First-principles data

With r²SCAN, we obtain for Si2CGe in No. 115 (ε = +2% along [110], all other strain components zero) (remark: doubtful) a DOS near EF (about ±0.2 eV) of 0.023 states/eV per atom and an E_strained − E_unstrained of 4.235 meV/atom. Calculations on SnGeSiS6 in No. 9 (-3% biaxial strain parallel to (001), zero out-of-plane strain) with GGA-PBE yield a conduction-band effective mass of 0.53 mₑ. Calculations on Nb3PtSi4 in No. 6 with MACE-MPA-0 (machine-learned potential) yield a volume per atom of 15.2 Å³/atom. Calculations on Mn6WO12 in No. 148 with PBE+U yield a maximum site-projected spin moment of 3.990 μ_B. With PET-OMat-S (machine-learned potential), we obtain for ordered PdPt3Ge0.5Si3.5 in No. 6 a formation energy of -0.62 eV per atom. With GGA-PBEsol, we obtain for WTi2 in No. 139 ((001) biaxial strain, ε = +0.75%) an εzz (z normal to the (001) plane) of -0.956 %. With PET-OMat-S (machine-learned potential), we obtain for MnFe2 in No. 164 ((0001) biaxial strain, ε = -3%) a lowest zone-center optical phonon frequency (negative if imaginary) of 136.5 1/cm. With SevenNet-0 (machine-learned potential), we obtain for ordered PbZr0.5Hf0.5O3 in No. 99 a formation energy of -2.53 eV per atom. Calculations on ThCr2Si2-type SrPd2Sb2 in I4/mmm (+1.5% biaxial strain in the (001) plane, other dimensions held) with GGA-PBEsol yield a DOS near EF (about ±0.2 eV) of 0.381 states/eV per atom, an E_strained − E_unstrained of 5.521 meV/atom and an average in-plane stress (tensile positive) of 2.421 GPa. With GGA-PBEsol, we obtain for a 2D form of ordered In0.5Ga0.5S0.5Se0.5 (-0.75% equibiaxial in-plane strain) a mean nearest-neighbour distance of 2.486 Å, a thickness d from the bottommost to the topmost atom of 5.046 Å, a shortest Ga nearest-neighbour distance of 2.386 Å and a largest Ga–ligand distance in the first coordination shell of 2.606 Å. Calculations on ordered Ba0.5Sr0.5HfO3 in No. 123 with GGA-PBE yield a volume per atom of 14.5 Å³/atom. Measurements on Zr (Im-3m) find a volume of 23.72 Å³/atom (diffraction). Calculations on ω-Zr in P6/mmm with r²SCAN yield a volume per atom of 23.1 Å³/atom. As measured, KNbO3 (Amm2) has an electronic permittivity of 4.69 and a refractive index of 2.3. As measured, KNbO3 (orthorhombic, Amm2) has a size of the birefringence of 0.1789 (single crystal, at 532 nm). Calculations on tetragonal KNbO3 with LDA yield a lowest zone-center optical phonon frequency (negative if imaginary) of -91.95 1/cm, a mean electronic dielectric constant ε∞ of 5.993, a long-wavelength index of refraction (isotropic average) of 2.448 and a ne − no of -0.140. With TASK, we obtain for ordered Na0.5Li0.5S in No. 156 ((0001) biaxial strain, ε = +1.5%) a conduction-band effective mass of 0.73 mₑ. Calculations on Be3InPAs2 in No. 187 with r²SCAN yield an a-axis length of 3.659 Å, a unit-cell parameter c of 10.31 Å, a crystal density of 4.481 g cm⁻³ and a mean nearest-neighbour distance of 2.302 Å. Calculations on NiPdIn2 in C2/m with GGA-PBEsol yield an average of the 10 shortest interatomic distances from the Pd site of 2.712 Å. With LDA, we obtain for ordered Sn0.5Ge2Si0.5N4 in No. 160 a calculated smallest direct gap of 1.971 eV. With GGA-PBEsol, we obtain for BiTaSe4 in No. 65 a DOS near EF (about ±0.2 eV) of 0.222 states/eV per atom. With GGA-PBEsol, we obtain for Y3Si6N11 in P4bm (+1.5% biaxial strain in the (001) plane) a conduction-band effective mass of 1.37 mₑ. Calculations on Co6TaGeSi in No. 174 (spin-polarized, FM) with GGA-PBEsol yield a volume per atom of 11.4 Å³/atom. When unstrained FePd (P4/mmm) is measured, the ordered moment is 2.9 μB (for Fe, neutron diffraction). Calculations on FePd in No. 166 ((10-10) biaxial strain, ε = -2%) with WC yield a DOS near EF (about ±0.2 eV) of 0.942 states/eV per atom, an avg. Fermi velocity vF of 3.631 10⁵ m/s, an electron spin polarization in an energy window around EF of -70.15 % and a maximum site-projected spin moment of 2.952 μ_B. With rev-vdW-DF2, we obtain for WSbI in No. 187 (under an applied pressure of 3 GPa) a volume change of -4.912 %. With GGA-PBE, we obtain for Al4PAs3 in Amm2 a calculated smallest direct gap of 1.451 eV. With GGA-PBEsol, we obtain for Ga6AlP3As4 in R3m (-1.5% uniaxial strain along [11-20]) a mean strain normal to the load axis of 0.343 %. Calculations on Co2Ni3Si10 in No. 139 (-4.5% biaxial strain parallel to (001), zero out-of-plane strain) with GGA-PBEsol yield a DOS near EF (about ±0.4 eV) of 0.160 states/eV per atom, an E_strained − E_unstrained of 71.45 meV/atom and an average in-plane stress (tensile positive) of -22.54 GPa. With WC, we obtain for Au in No. 229 (remark: doubtful) a DOS near EF (about ±0.2 eV) of 0.290 states/eV per atom. Calculations on monoclinic BaBiO3 in C2/m with GGA-PBE (remark: doubtful) yield a DOS near EF (about ±0.2 eV) of 0.051 states/eV per atom. With GFN1-xTB (tight binding), we obtain for Ga3ScO6 in No. 148 a transverse acoustic velocity vT in polycrystalline form of 2.151 km/s and a Debye temperature (elastic) of 334.5 K. Calculations on TiV2NbO8 in Cmmm with r2SCAN+D3(BJ) (remark: doubtful: it includes the strain energy of another functional's geometry) yield a formation energy of -2.88 eV per atom. Calculations on Ta6Cr7 in No. 166 with GGA-PBE yield a volume per atom of 14.8 Å³/atom. Calculations on RuSi in No. 198 (lattice fixed to that of CoSi) with PET-OMat-S (machine-learned potential) yield a bulk modulus B0 of 514 GPa. Calculations on YAl3B4N8 in No. 25 with PBE+D3(BJ) (remark: doubtful) yield a DOS near EF (about ±0.4 eV) of 0.231 states/eV per atom.